In experiments on ZrB2 (AlB2-type hexagonal (C32), P6/mmm) at ambient pressure, a = 3.167, c = 3.531 Å (ceramic, X-ray diffraction). In experiments on ZrB2 (P6/mmm) at ambient pressure, the density is 6.2 g/cm³. According to PBEsol, AlB2-type ZrB2 (space group P6/mmm) (at 5 GPa) has a lattice constant a of 3.137 Å, a lattice constant c of 3.483 Å, a density of 6.311 g/cm³, a mean distance to the nearest neighbour of 2.045 Å, a shortest distance from B to its first shell of neighbours of 1.811 Å and a longest distance from B to its first shell of neighbours of 1.811 Å.
As measured, OsAs2 (Pnnm) has an optical gap of 0.9 eV (300 K, direct). According to HSE06, omeiite (OsAs$_2$) (space group #58) has a theoretical band gap of 1.32 eV.
Experiment gives Nb3Ir (Pm-3n) a volume of 16.92 Å³/atom (diffraction). At the r2SCAN level, Nb3Ir (space group Pm-3n) shows a volume of 17.1 Å³/atom.
At the PBE level, Al1 Cu1 Ti2 (space group #123) shows an energy of formation of -0.25 eV/atom.
In experiments on unstrained BP (zincblende, F-43m), the electron mass is 0.67 m_e (300 K). At the r2SCAN level, zincblende BP (under uniaxial strain of +2.4% in the [001] direction, other dimensions fixed) shows a mean electron mass of 0.30 m_e.
In experiments on AgI (P63mc), the C33 is 35.4 GPa (β, single crystal, 298 K, constant electric field), the C44 is 3.73 GPa (295 K), the Poisson's ratio is 0.4 (β) and the Debye temperature is 116 K (β, single crystal). In experiments on AgI (B3, F-43m), the longitudinal speed of sound is 2.28 km/s (polycrystal). In experiments on AgI (phase not stated), the transverse speed of sound is 0.88 km/s (298 K). At the PBEsol level, iodargyrite (AgI) shows an elastic constant C33 of 48.00 GPa, an elastic constant C44 of 5.48 GPa, a Poisson's ratio (Hill average) of 0.413, a longitudinal speed of sound in a polycrystal of 2.706 km/s, a transverse speed of sound in a polycrystal of 1.044 km/s and an elastic Debye temperature of 109.3 K.
At the PBE level, Al1 N2 Sc1 (space group #115) (-0.8% (001) biaxial strain) shows a volume of 12.5 Å³/atom.
Experiment gives unstrained PdSb (P63/mmc) a volume of 20.10 Å³/atom (diffraction). At the LDA level, NiAs-type PdSb (+1% (0001) biaxial strain) shows a volume of 20.2 Å³/atom.
At the PBEsol level, B1 CsF (-2% (001) biaxial strain) shows a hole mass (harmonic mean over directions) of 1.642 m_e, an energy relative to the unstrained cell of 4.798 meV/atom and a mean in-plane stress, positive in tension of -1.324 GPa.
According to LDA, Al2 As2 In1 P1 (space group #119) (+1.5% (001) biaxial strain) has a volume of 23.4 Å³/atom.
Experiment gives ZrRu (Pm-3m) a volume of 17.16 Å³/atom (diffraction). According to PBEsol, B2 ZrRu (space group #221) has a volume of 16.9 Å³/atom.
At the AM05 level, Al1 Pt2 Ta1 (space group #123) shows a density of states within about 0.2 eV of the Fermi level of 0.649 states/eV per atom and a mean Fermi velocity of 4.566 10⁵ m/s.
In the lab, LiCoO2 (R-3m) at ambient pressure shows a shear modulus of 80 GPa (pulse-echo ultrasound) and a Young's modulus of 198 GPa (pulse-echo ultrasound). According to PBEsol, layered lithium cobalt oxide (at 5 GPa) has a shear modulus (Hill average) of 102.2 GPa, a Young's modulus (Hill average) of 258.4 GPa, an elastic constant C11 of 399.3 GPa, an elastic constant C12 of 130.5 GPa, an elastic constant C13 of 96.66 GPa and an elastic constant C33 of 251.3 GPa.
At the PBEsol level, trogtalite (CoSe$_2$) (with the lattice vectors of RuSe$_2$) shows a mean distance to the nearest neighbour of 2.454 Å and a mean distance from the Co site to its 6 nearest neighbours of 2.454 Å.
At the PBE level, rocksalt NaF (space group #225) (at 4.5 GPa) shows a mean electron mass of 0.56 m_e.
According to r2SCAN, β-cristobalite SiO2 (space group I-42d) (-1.5% biaxial strain in the (001) plane) has a strain normal to the (001) plane of 0.525 %.
According to PBEsol, ZrTaC2 (space group R-3m) has a density of states within about 0.2 eV of the Fermi level of 0.285 states/eV per atom, a mean Fermi velocity of 7.267 10⁵ m/s, a shear modulus (Hill average) of 205.4 GPa, a Young's modulus (Hill average) of 498.2 GPa, an elastic constant C11 of 549.8 GPa and an elastic constant C12 of 143.2 GPa.
According to PBEsol, Cu2 Ge1 Li1 (space group #225) has a density of states within about 0.2 eV of the Fermi level of 0.230 states/eV per atom, a mean Fermi velocity of 10.84 10⁵ m/s, a shear modulus (Hill average) of 45.93 GPa, a Young's modulus (Hill average) of 120.1 GPa, an elastic constant C11 of 125.5 GPa and an elastic constant C12 of 93.49 GPa.
At the PET-OMAD-S (machine-learned potential) level, TaRuN (space group P4/nmm) shows an energy of formation of -0.73 eV/atom.
At the LDA level, rock-salt RbH (space group Fm-3m) shows a Poisson's ratio (Hill average) of 0.290, a longitudinal speed of sound in a polycrystal of 3.154 km/s, a transverse speed of sound in a polycrystal of 1.716 km/s and an elastic Debye temperature of 199.2 K.
According to revPBE, Al2 B6 Ta1 (space group #166) has a theoretical band gap of 0.00 eV.
As measured, Ga1 Sb1 (F-43m) at ambient pressure has a density of 5.6137 g/cm³ (single crystal, 298 K). As measured, Ga1 Sb1 (sphalerite, F-43m) at ambient pressure has a = 6.095 Å (298 K). According to PBEsol, Ga1 Sb1 (at 6 GPa) has a lattice constant a of 5.923 Å, a density of 6.120 g/cm³, a mean distance to the nearest neighbour of 2.565 Å, a shortest distance from Ga to its first shell of neighbours of 2.565 Å, a longest distance from Ga to its first shell of neighbours of 2.565 Å and a change in volume of -8.765 %.
Experimentally, Mg3 Sb2 (trigonal, CaAl2Si2-type, P-3m1) at ambient pressure has a linear thermal expansion coefficient of 18.8 10⁻⁶/K (in the basal plane, 299 to 770 K, multi-temperature synchrotron powder XRD) and a linear thermal expansion coefficient of 24.2 10⁻⁶/K (along c, 299 to 770 K, multi-temperature synchrotron powder XRD). At the PBEsol level, Mg3 Sb2 (space group #164) (at 2 GPa) (remark: doubtful) shows a thermal expansion coefficient across the c axis at 300 K of 13.39 10⁻⁶/K and a thermal expansion coefficient along the c axis at 300 K of 15.50 10⁻⁶/K.
According to PBE, AlMoC2 (space group P-6m2) has an energy of formation of 0.17 eV/atom.